First-principles data

V3MoC4 (P4/mmm) by mBEEF => mean atomic volume 9.2 Å3/atom
C2H8FN4O4P (No. 9), P = 3 GPa by rVV10 => mean atomic volume 8.3 Å3/atom; vs measured: C2H8FN4O4P (Cc) at ambient pressure: volume = 9.40 Å³/atom (120 K, diffraction)